DFT results

According to r2SCAN+D3(BJ)+SOC, Ta4Pt in Fmmm has a V/N of 17.2 Å³/atom.
According to optB88-vdW, Cs₂PdH₄ in P4₂/mnm (+3.6% uniaxial strain along [001]) has a V/N of 23.9 Å³/atom.
At the r2SCAN-L level, MgPt2In in I4/mmm (+3% biaxial strain in the (001) plane) shows a V/N of 17.0 Å³/atom.
According to r2SCAN+rVV10+SOC, Nb8Te3S in I4mm has a V/N of 21.1 Å³/atom.
At the PET-OMat-S (machine-learned potential) level, Ta5Cu in C2/m shows a V/N of 17.4 Å³/atom.
According to GGA-PBEsol, ordered Mo₀.₅W₀.₅ in Amm2 has a V/N of 15.5 Å³/atom.
According to EAM (force field), Ti₂Au in I4/mmm (remark: doubtful: it relaxed to a cell whose proportions differ from the given one's by over 8%) has a V/N of 18.0 Å³/atom.
According to GGA-PBEsol, In₂Al₅As₄Sb₃ in R3m has a V/N of 26.9 Å³/atom.
According to HSEsol, SrIrZn in P-6m2 has a V/N of 22.3 Å³/atom.
At the HSE level, Y4AgAu3Te2 in Imm2 shows a V/N of 26.8 Å³/atom.
According to LDA, Cu₂InAlO₄ in P2/m has a V/N of 11.4 Å³/atom.
At the PET-OMat-S (machine-learned potential) level, ZnAs in Pbca (at 12 GPa) shows a V/N of 17.5 Å³/atom. Experiment gives ZnAs (Pbca) at ambient pressure a volume of 19.46 Å³/atom (100 K, diffraction).
According to vdW-DF2, B2CO in I-42d (at 5 GPa) has a V/N of 6.6 Å³/atom.
According to GGA-PBEsol, rutile PbO₂ (+1.5% biaxial strain in the (110) plane) has a V/N of 14.5 Å³/atom. When unstrained PbO2 (P42/mnm) is measured, the volume is 13.87 Å³/atom (diffraction).
According to MACE-MPA-0 (machine-learned potential), SrBi₂ZrO₆ in R3̄ has a V/N of 16.9 Å³/atom.
At the LDA level, BaCo₂O₆ in P3̄1m (remark: doubtful) shows a V/N of 12.2 Å³/atom.